Computed values

Within DFT-PBE, tetragonal HfVCSi (P4/mmm, no. 123) is found to have an electronic density of states near the Fermi level (within about 0.2 eV) of 0.696 states/eV per atom and an avg. Fermi velocity vF of 2.939 10⁵ m/s.
LaInGe (P63/mmc) was studied in DFT-r2SCAN, where its computed band gap equals 0.00 eV.
In experiments on unstrained Li2S (Fm-3m), the highest zone-centre phonon is 373 cm⁻¹ (powder, Raman spectroscopy). antifluorite Li2S (Fm-3m) (-1% uniaxial strain along [111]) was studied in DFT-PBEsol (remark: without LO-TO splitting), where its highest phonon wavenumber at q = 0 (without LO–TO splitting) equals 393 cm^-1.
Within DFT-PBE, Li2CaGeO4 (I-42m) (+3% biaxial strain in the (001) plane) is found to have an elastic strain energy of 8.474 meV atom⁻¹ and an average in-plane stress (tensile positive) of 3.924 GPa.